Simulation summary

According to r²SCAN, Sn$_2$ZnO$_3$ (C2/m) ((001) plane strained biaxially by +1%) has a volume of 16.5 Å³ per atom.
At the PET-MAD-S 1.6 (machine-learned potential) level, InGa6ScN8 (P-42m) shows an elastic constant C44 of 123.9 GPa.
According to MACE-MPA-0 (machine-learned potential), SbCrN (P4/nmm) has a lowest optical phonon at the zone centre (negative if imaginary) of -106.8 cm⁻¹.
At the r²SCAN level, WZ InP shows a shear modulus (Hill average) of 34.39 GPa, a Young's modulus (Hill average) of 88.36 GPa, an elastic constant C11 of 118.2 GPa, an elastic constant C12 of 49.33 GPa and an elastic constant C13 of 36.03 GPa. In the lab, InP (F-43m) shows a Young's modulus of 95 GPa (polycrystal). In the lab, InP (zincblende, F-43m) shows a shear modulus of 36.5 GPa (isotropic polycrystal average).
According to PBE+D3(BJ), antifluorite Na2S (Fm-3m) (-0.5% biaxial strain in the (001) plane) has a volume of 22.1 Å³ per atom. When unstrained Na2S (Fm-3m) is measured, the volume is 23.39 Å³/atom (diffraction).
According to PET-OMat-S+D3(BJ) (machine-learned potential), alpha-cristobalite SiO2 (P41212) (+2.25% shear strain between [110] and [001]) has an energy relative to the unstrained cell of 1.551 meV/atom and a shear stress of 1.569 GPa.
According to HSE06, TaVO$_5$ (C2/m) has a computed smallest direct gap of 2.466 eV.
At the PBE level, SrTiN$_2$ (P-6m2) shows a density of states within about 0.2 eV of the Fermi level of 0.219 states/eV per atom and a mean Fermi velocity of 2.248 10⁵ m/s.
According to PBE, BaCaMg2Zn2 (Amm2) has a volume of 26.6 Å³ per atom.
At the HSEsol level, a sheet of GeS (+1% biaxial strain in its plane) shows an ionization potential of 5.66 eV.
According to PBEsol, a sheet of Fe2SbPSe6 (+3% biaxial strain in its plane) has a density of states within about 0.2 eV of the Fermi level of 0.786 states/eV per atom, a spin polarisation near the Fermi level of -77.87 %, a largest spin moment on one atom of 0.820 μB, an energy relative to the unstrained cell of 17.45 meV/atom and a mean in-plane stress, positive in tension of 2.636 N/m.
According to PET-OMat-S+D3(BJ) (machine-learned potential), SnF$_4$ (I4/mmm) has a volume of 13.9 Å³ per atom. In experiments on it, the volume is 13.01 Å³/atom (diffraction).